DFT results

At the PET-OMat-S (machine-learned potential) level, tetragonal Ga<sub>4</sub>Sr (I4/mmm) shows a cell volume per atom of 21.9 A^3/atom. In the lab, it shows a volume of 21.22 Å³/atom (120 K, diffraction).